Calculated properties

tetragonal LiZn₂GaMg (I-4m2, no. 119)
functional: r2SCAN+SOC
N(E) within ~0.2 eV of E_F: 0.444 states/eV per atom

hexagonal Ti₃Ag (P6₃/mmc, no. 194)
functional: HSE
atomic volume: 17.0 A^3/atom
measured: Ti3Ag (P4/mmm): volume 17.31 Å³/atom (diffraction)

Ba2Sr2O3 (Cmm2)
functional: evGW0@r2SCAN
calculated band gap E_g: 0.76 eV

AgCuAl2O4 (P-6m2), -1% biaxial strain in the (0001) plane
functional: GGA-PBEsol
remark: doubtful: two programs disagree under PBEsol
calculated band gap E_g: 1.11 eV

LiAgZnIn (F-43m), on the lattice of PdAgZnIn
functional: HSE
N(E) within ~0.2 eV of E_F: 0.209 states/eV per atom
mean carrier speed at the Fermi energy: 14.58 10⁵ m/s

rhombohedral YScIn₂N₄ (R-3m, no. 166), ε_[0001] = +1.6%, uniaxial
functional: HSE06+BSE
RI at 589 nm (incl. excitons): 2.942

trigonal AlPbO₃ (P-31m, no. 162), ε_[11-20] = +0.5%, uniaxial
functional: HSE12
calculated band gap E_g: 1.80 eV

rhombohedral MgGe₂Zn₄O₇ (R3m, no. 160)
functional: r²SCAN
electron effective mass m*: 0.83 mₑ